Computed values

## orthorhombic Ag8Ba3Mg3 (#71)
r²SCAN results
atomic volume: 25.4 A^3/atom

## tetragonal CuF6HgRb2 (#139)
r²SCAN results
E_above_hull: 0.0 meV/atom
cohesion energy: 3.39 eV/atom
calculated density: 5.58 g/cm^3
formation energy with SOC: -2.275 eV/atom

## V2PTe2 (R-3m)
r2SCAN+rVV10 results
Te 5p electron count per atom (filled states): 4.2
E_F-referenced center of mass of the occupied Te 5p partial DOS: -2.64 eV

## orthorhombic AlCa2Pd2 (#71)
r²SCAN results
average net Bader charge per Ca atom: 1.36 e
average net Bader charge per Pd atom: -1.83 e
average net Bader charge per Al atom: 0.94 e

## monoclinic 2,3-dihydroxybutanedioic acid (#4)
r2SCAN+rVV10 results
calculated band-gap energy: 4.75 eV

## K2SnF6 (P42/mnm)
r²SCAN results
effective mass of holes in the a–b plane: 20 m_0

## cubic In4S4Sn (#205)
r2SCAN+rVV10 results
first-order pressure coefficient of the electronic gap: 104 meV/GPa
calculated volume deformation potential of the band gap a_V: -3.42 eV
calculated derivative of the smallest direct gap with respect to ln V: -3.42 eV
bulk modulus (K): 32.8 GPa

## tetragonal MnPt6Y (#123)
r²SCAN results
d ln M/d ln V: 0.48
bulk modulus (K): 202 GPa

## orthorhombic iron tetraboride (#58)
r²SCAN results
bulk modulus (K): 275 GPa
experimental value: bulk modulus 252 GPa (orthorhombic Pnnm, 300 K, single crystal X-ray diffraction in diamond anvil cell)

## tetragonal AuIr4Sc5 (#123)
r²SCAN results
reflectivity for light of wavelength 450 nm: 31 %
reflectivity for light of wavelength 550 nm: 52 %
reflectivity for light of wavelength 633 nm: 64 %
reflectivity for light of wavelength 650 nm: 66 %

## tetragonal In2LaNi9 (#127)
r²SCAN results
density of states at the Fermi level: 0.78 per eV per atom

## tetragonal BaCu4O4 (#125)
r²SCAN results
calculated density: 5.68 g/cm^3

## orthorhombic GeIr2Mg2 (#71)
r²SCAN results
formation energy from the elements: -0.47 eV/atom

## tetragonal Ge2IrLaRu (#119)
r²SCAN results
atomic volume: 18.8 A^3/atom

## monoclinic AsCuP (#14)
HSE results
calculated band-gap energy: 1.28 eV

## SrAl2Si2 (Pnma)
r²SCAN results
elastic tensor component C11: 94.8 GPa
elastic tensor component C12: 37.0 GPa
elastic tensor component C13: 47.6 GPa
elastic tensor component C22: 131 GPa
elastic tensor component C23: 30.2 GPa
elastic tensor component C33: 133 GPa

## cubic ordered Sr0.5Ca0.5Ir2 (#216)
r²SCAN results
ω_p: 3.66 eV
root-mean-square Fermi velocity: 4.01 ×10⁵ m/s
ρ_0 × λ: 16.6 ×10⁻¹⁶ Ω m²
current spin polarisation P: 30 %

## tetragonal ordered Sc2Mg0.5Zn0.5 (#123)
r²SCAN results
Sc-3d N(E_F) per eV per Sc atom: 0.77
Zn-3d N(E_F) per eV per Zn atom: 0.011

## RbMnP (P4/nmm)
r²SCAN results
mean atomic spin moment of manganese including its induced spin density: 4.55 μB

## Rb3Tl3CaBr8 (R-3m)
r2SCAN+SOC results
valence-band spin splitting Δ_v: 0.00 meV
valence-band spin-splitting constant: 0.00 eV Å
conduction band spin-splitting energy: 0.00 meV
spin-splitting coefficient α for conduction electrons: 0.00 eV Å

## monoclinic S8TlV5 (#8)
r²SCAN results
bulk modulus: 66 GPa

## tetragonal SnTeY2 (#123)
r2SCAN+rVV10 results
unscreened Drude plasma energy: 2.72 eV
lowest plasmon energy: 14.58 eV
absorptance averaged over the solar spectrum in the opaque limit: 58 %
visible transmittance T_vis at a film thickness of 10 nm: 41 %
width of the hyperbolic frequency range: 0.00 eV
average imaginary part of the interband relative permittivity (800–2500 nm): 19

## orthorhombic BaMn2O8 (#70)
r²SCAN results
electron density-of-states effective mass: 5.3 m_0
CB effective density of states at 300 K: 3e+20 cm⁻³
gap to the next-higher conduction band in the same spin channel: 0.00 eV
m_h*: 3.5 m_0
hole DOS mass m_dh: 5.3 m_0
N_V (300 K): 3e+20 cm⁻³

## monoclinic AgCuSe2 (#12)
HSE results
calculated band-gap energy: 0.00 eV

## monoclinic Mg2O3Rb2 (#14)
r²SCAN results
m_e*: 0.37 m_0

## tetragonal Au3PdTi8 (#123)
r²SCAN results
Ti-3d N(E_F) per eV per Ti atom: 0.55
Pd-4d N(E_F) per eV per Pd atom: 0.30
Au-5d N(E_F) per eV per Au atom: 0.085

## tetragonal AlCu2MgS4 (#121)
r²SCAN results
on-site magnetic moment m_Cu: 0.26 μB
on-site magnetic moment m_S: 0.07 μB

## triclinic C15H13FN2S (#2)
r2SCAN+rVV10 results
E_above_hull: 220 meV/atom
cohesion energy: 5.06 eV/atom
calculated density: 1.47 g/cm^3

## monoclinic La6PTe5 (#12)
r2SCAN+rVV10 results
bulk modulus: 61 GPa

## tetragonal AlLa2Pt4Zn3 (#115)
r²SCAN results
elastic tensor component C11: 150 GPa
elastic tensor component C12: 95.7 GPa
elastic tensor component C13: 112 GPa
elastic tensor component C33: 165 GPa
elastic tensor component C44: 34.5 GPa
elastic tensor component C66: 20.5 GPa

## hexagonal barium iridate (#194)
r²SCAN results
L* value: 41
CIE 1976 a* coordinate: 4
CIELAB b* (+ yellow, − blue): -9
chroma (C*_ab): 10

## Ca3AuZn2 (P4/mmm)
r²SCAN results
density of states at the Fermi level: 0.64 per eV per atom